Computed values

crystal  symmetry  system  functional  result  expt.
SrHF  F-43m  on the lattice of BaHF  PW91  mean electronic relative permittivity 2.623; long-wavelength refractive index (mean over directions) 1.619; birefringence (extraordinary less ordinary index) 0.000  -
In2GaBAs4  I-4  +2% biaxial strain in the (100) plane  mBJ  hole mass (harmonic mean over directions) 0.153 m_e  -
ZrCs2F4Br2  P4/mmm  uniaxial strain ε = +2% along [001]  GGA-PBE  volume 28.5 Å³ per atom  -
HfO2  P42/nmc  +2.4% uniaxial strain along [001]  AM05  computed band gap 4.65 eV  unstrained HfO2 (phase not stated): band gap = 5.8 eV
rhombohedral GeSe  -  -  rev-vdW-DF2  computed smallest direct gap 0.440 eV  GeSe (orthorhombic layered, Pnma): smallest direct gap = 1.21 eV (300 K, photoreflectance)
Ni3Sn2Sb2  C2/m  -  SevenNet-0 (machine-learned potential)  volume 18.6 Å³ per atom  -
Pb3SnTi2O9  Cmmm  -  r²SCAN  computed smallest direct gap 2.765 eV  -
Mo  I4/mmm  -  PET-OMat-S (machine-learned potential)  highest zone-centre vibration of the computed cell 287.7 cm⁻¹  -